DFT results

Within r²SCAN+rVV10, Sc5Sb2 (Cmcm) is found to have an incompressibility of 75 GPa.

Within r2SCAN, LaIr2As2 (P4/nmm) is found to have an incompressibility of 164 GPa.

orthorhombic Gd₂WO₆ (P2₁2₁2₁) was studied in r²SCAN+U, where its incompressibility equals 142 GPa.

tetragonal HfZn₂Al (P4/mmm) was studied in r2SCAN, where its incompressibility equals 115 GPa.

Within r²SCAN+U, orthorhombic Co₂(SeO₃)F₂ (Pnma) is found to have an incompressibility of 81 GPa.

Sc3SbTe2 (P-3m1) was studied in r²SCAN+rVV10, where its incompressibility equals 69 GPa.

monoclinic Na₄Ca₂MgGe₂N₆ (C2/m) was studied in r2SCAN, where its incompressibility equals 86 GPa.

γ-Ca₂SiO₄ was studied in r2SCAN, where its incompressibility equals 99 GPa. As measured, Ca2SiO4 (P21/c) has a bulk modulus of 103 GPa (powder).

Within r2SCAN, rhombohedral Sn₃Te₄ (R3̄m) is found to have an incompressibility of 23 GPa.

triclinic Tc₄Al₁₁ (P1̄) was studied in r2SCAN, where its incompressibility equals 150 GPa.

orthorhombic Sr₃CdO₄ (Cmmm) was studied in r2SCAN, where its incompressibility equals 102 GPa.

Within r²SCAN+rVV10, monoclinic Sn₃S₂Br₂ (C2/m) is found to have an incompressibility of 27 GPa.